Calculated properties

MgZn5S4Se2 [P3m1] by DFT-r2SCAN -> mean atomic volume 21.1 Å³/atom
InAl3P3As [Pmm2], under biaxial strain of +1.5% in the (001) plane by DFT-r2SCAN -> mean atomic volume 22.6 Å³/atom
PtSn2S3Se3 [P3m1] by DFT-HSE06 (remark: doubtful: it includes the strain energy of another functional's geometry) -> ΔH_f -0.39 eV atom⁻¹
Cu2In2SeSTe2 [C2] by DFT-HSE06 -> m_e* 0.10 m_0
Cs2SI2Cl2Br2 [Fmmm] by DFT-r2SCAN -> m_h* (harmonic average over directions) 0.341 m_0, highest Γ-point phonon frequency of the simulation cell 264.6 cm-1
Ba2WO5 [Pnma], [001] axis strained uniaxially by +3% by DFT-r2SCAN -> cell length a 7.359 Å, unit-cell parameter b 5.693 Å, unit-cell edge length c 11.88 Å, mass density 7.185 g/cm3, mean NN distance 2.100 Å, shortest bond length from O to its first coordination sphere 1.837 Å; vs expt.: Ba2WO5 (Pnma): a = 7.383, b = 5.714, c = 11.47 Å (single crystal, single-crystal X-ray diffraction, on the paper's own axes)
β-As2Te3 [R-3m], under biaxial strain of +0.8% in the (0001) plane by HSE06+D3(BJ) -> calculated band gap 0.24 eV; vs expt.: unstrained As2Te3 (amorphous): optical gap = 0.82 eV (298 K, Tauc extrapolation, optical absorption)
Mo2CoPt5 [Amm2] by DFT-PBEsol -> total magnetic moment per atom 0.08 μB/atom